Calculated properties

Within GGA-PBE, orthorhombic CdBaGe (space group Pnma) is found to have an atomic volume of 28.9 A^3/atom. In experiments on CdBaGe (P63/mmc), the volume is 29.99 Å³/atom (diffraction).

Within GGA-PBE, MnPd2Zn (space group I4/mmm) is found to have a net magnetic moment μ of 0.00 μB/atom.